| Compound | Symmetry | Case | Theory | Remark | Result | experiment |
|---|---|---|---|---|---|---|
| tetragonal Al3PAs2 | #119 | at 3 GPa | GGA-PBEsol | doubtful: two programs disagree under PBEsol | lattice thermal conductivity along the c axis at 300 K 37.09 W/(m K) | - |
| rhombohedral aluminum monotelluride | #166 | starting from the C2/m structure | rev-vdW-DF2 | doubtful: two programs disagree under rev-vdW-DF2 | lattice thermal conductivity along the c axis at 300 K 1.557 W/(m K) | - |
| HfSnSe4 | P-3m1 | 2 + 2 superlattice | r2SCAN+D3(BJ) | doubtful | lattice thermal conductivity along the c axis at 300 K 0.816 W/(m K) | - |
| tetragonal BeLiP | #129 | +0.75% uniaxial strain parallel to [001] | GGA-PBEsol | doubtful | lattice thermal conductivity along the c axis at 300 K 5.074 W/(m K) | - |
| tetragonal Hg2ZnTe3 | #119 | - | r²SCAN | doubtful: two programs disagree under PBEsol | lattice thermal conductivity along the c axis at 300 K 0.704 W/(m K) | - |
| chalcopyrite CuBSe2 | - | - | GGA-PBEsol | doubtful | lattice thermal conductivity along the c axis at 300 K 8.929 W/(m K) | - |
| rhombohedral Mg2NBr | #166 | - | r²SCAN | doubtful: two programs disagree under PBEsol | lattice thermal conductivity along the c axis at 300 K 3.812 W/(m K) | - |
| rhombohedral LaBN2 | #166 | - | r²SCAN | doubtful: two programs disagree under PBEsol | lattice thermal conductivity along the c axis at 300 K 19.25 W/(m K) | - |
| rhombohedral molybdenum disulphide | - | +3% uniaxial strain parallel to [0001] | rev-vdW-DF2 | doubtful: two programs disagree under rev-vdW-DF2 | lattice thermal conductivity along the c axis at 300 K 1.536 W/(m K) | unstrained MoS2 (P63/mmc): thermal conductivity = 4 W/(m K) (along c, bulk) |
| rhombohedral Ge2SiN4 | #160 | - | r²SCAN | doubtful | lattice thermal conductivity along the c axis at 300 K 44.23 W/(m K) | - |
| tetragonal Zn4SSeTe2 | #121 | - | r²SCAN | doubtful | lattice thermal conductivity along the c axis at 300 K 10.19 W/(m K) | - |
| trigonal ZnCdMg4O6 | #164 | -1.6% uniaxial strain parallel to [0001] | r²SCAN | doubtful: the k-mesh, or the interpolation on it, may be too coarse | lattice thermal conductivity along the c axis at 300 K 7.288 W/(m K) | - |
| rhombohedral In7P3As4 | #160 | - | r²SCAN | doubtful | lattice thermal conductivity along the c axis at 300 K 18.60 W/(m K) | - |
| tetragonal ZnYAsO | #129 | - | GGA-PBEsol | doubtful: two programs disagree under PBEsol | lattice thermal conductivity along the c axis at 300 K 2.877 W/(m K) | - |
| tetragonal Ga2InPAs2 | #119 | - | r²SCAN | doubtful | lattice thermal conductivity along the c axis at 300 K 16.93 W/(m K) | - |
| trigonal Mg2BaP2 | #164 | - | GGA-PBEsol | doubtful: two programs disagree under PBEsol | lattice thermal conductivity along the c axis at 300 K 5.480 W/(m K) | - |
| Mg3CdZn2Se6 | P3m1 | - | r²SCAN | doubtful | lattice thermal conductivity along the c axis at 300 K 3.836 W/(m K) | - |
| rhombohedral CdMgC2N4 | #166 | 1/1 superlattice | GGA-PBEsol | doubtful: two programs disagree under PBEsol | lattice thermal conductivity along the c axis at 300 K 6.538 W/(m K) | - |
| ZnSiN2 | R-3m | +1.6% uniaxial strain along [0001] | GGA-PBEsol | doubtful | lattice thermal conductivity along the c axis at 300 K 4.058 W/(m K) | - |
| ScZn3GaO6 | R3m | - | r²SCAN | doubtful | lattice thermal conductivity along the c axis at 300 K 9.248 W/(m K) | - |
| rhombohedral Zn4S3Se | #160 | - | GGA-PBEsol | doubtful | lattice thermal conductivity along the c axis at 300 K 15.13 W/(m K) | - |
| rhombohedral Zn2Mg2S3Se | #160 | - | GGA-PBEsol | doubtful | lattice thermal conductivity along the c axis at 300 K 5.979 W/(m K) | - |
| rhombohedral Hg4Mg3S5Se2 | #160 | - | GGA-PBEsol | doubtful | lattice thermal conductivity along the c axis at 300 K 0.977 W/(m K) | - |
| tetragonal ZnCdO2 | #115 | - | r²SCAN | doubtful | lattice thermal conductivity along the c axis at 300 K 12.41 W/(m K) | - |
| tetragonal Ge5Si | #119 | - | GGA-PBEsol | doubtful: two programs disagree under PBEsol | lattice thermal conductivity along the c axis at 300 K 31.22 W/(m K) | - |
| 2H-tungsten disulfide | - | - | r2SCAN+rVV10 | doubtful: two programs disagree under rVV10 | lattice thermal conductivity along the c axis at 300 K 3.007 W/(m K) | thermal conductivity = 1.7 W/(m K) (along c, 295 K) |
| γ′-gallium selenide | - | - | r2SCAN+D3(BJ) | doubtful | lattice thermal conductivity along the c axis at 300 K 1.845 W/(m K) | GaSe (P-6m2): thermal conductivity = 2 W/(m K) (single crystal, along c, 300 K, read from curves of Guseinov & Rasulov 1966) |
| tetragonal ScLuO2S | #99 | - | r²SCAN | doubtful: two programs disagree under PBEsol | lattice thermal conductivity along the c axis at 300 K 7.242 W/(m K) | - |
| trigonal ZnMg2As2 | #156 | - | GGA-PBEsol | doubtful: two programs disagree under PBEsol | lattice thermal conductivity along the c axis at 300 K 1.490 W/(m K) | - |
| rhombohedral Zn2Cd3STe4 | #160 | - | r²SCAN | doubtful | lattice thermal conductivity along the c axis at 300 K 2.942 W/(m K) | - |
| tetragonal SnAg2MgS4 | #111 | - | r²SCAN | doubtful: two programs disagree under PBEsol | lattice thermal conductivity along the c axis at 300 K 0.909 W/(m K); mean lattice thermal conductivity at 300 K with a single isotope of each element 1.253 W/(m K) | - |
| trigonal HgCd5S5Se | #156 | - | GGA-PBEsol | doubtful | lattice thermal conductivity along the c axis at 300 K 1.495 W/(m K) | - |